* LaOF (lanthanum oxide fluoride) in F-43m, No. 216: r2SCAN+rVV10 transverse sound velocity v_t of the polycrystalline aggregate 2.982 km/s, Debye temperature from elastic constants 397.7 K
* ordered Hf0.25Zr0.25Ti0.5O2 in P2, No. 3: DFT-PBEsol unit-cell parameter a 5.467 angstrom, b-axis lattice constant 5.481 angstrom, c 5.744 angstrom, mass density 5.391 g/cm^3, mean NN distance 1.946 angstrom, ∠(a, c) of the conventional cell 118.0 °
* FeCo3 in P4/mmm, No. 123, +2% biaxial strain in the (100) plane: DFT-PBE c 7.278 angstrom, mass density 8.382 g/cm^3, mean NN distance 2.474 angstrom, shortest Fe–neighbor distance in the first coordination shell 2.474 angstrom, distance from iron to the furthest atom in its first coordination sphere 2.591 angstrom, perpendicular strain ε_⊥ along the (100) normal -1.386 %
* SrHfO3 in P4/mbm: SCAN calculated direct gap E_g,dir 4.366 eV [lab value: SrHfO3 (Pnma): band gap = 6.1 eV (film, spectroscopic ellipsometry)]
* CuGaCl4 in P2/m, No. 10: PBE+D3(BJ) (remark: without LO-TO splitting) maximum zone-center phonon frequency (no LO-TO splitting) 304 cm-1
* Hg5STe4 in I4/mmm: PET-OMat-S (machine-learned potential) bulk modulus B 42 GPa
* Zr5Al2C3 in R-3m, No. 166: SevenNet-l3i5 (machine-learned potential) bulk modulus B 129 GPa
* Hf3W5N8 in Pmm2, No. 25, on the lattice of Hf3Nb5N8: WC average DOS within approximately ±0.4 eV of the Fermi level 0.289 states/eV per atom
* Sc2Cr5B2C2 in Pbam: DFT-PBE enthalpy of formation -0.20 eV atom⁻¹
* YNbO4 (yttrium orthoniobate) in P-4m2, No. 115: MACE-MPA-0+D3(BJ) (machine-learned potential) mean atomic volume 11.5 Å3/atom [lab value: YNbO4 (C2/c): volume = 12.36 Å³/atom (diffraction)]
* SiO2 (silicon dioxide) in Fd-3m, No. 227, -0.5% biaxial strain in the (111) plane: DFT-PBEsol unit-cell parameter a 7.414 angstrom, mass density 1.958 g/cm^3, mean NN distance 1.605 angstrom, shortest Si–neighbor distance in the first coordination shell 1.604 angstrom, distance from silicon to the furthest atom in its first coordination sphere 1.608 angstrom, perpendicular strain ε_⊥ along the (111) normal 0.376 % [lab value: unstrained SiO2 (α-cristobalite (cubic), Fd-3m): a = 7.16 Å (high-temperature cubic form); unstrained SiO2 (β-cristobalite (high), Fd-3m): density = 2.2 g/cm³ (high-temperature phase)]
* Au4InBi in R3, -3% uniaxial strain along [0001]: DFT-PBEsol (remark: without LO-TO splitting) maximum zone-center phonon frequency (no LO-TO splitting) 192 cm-1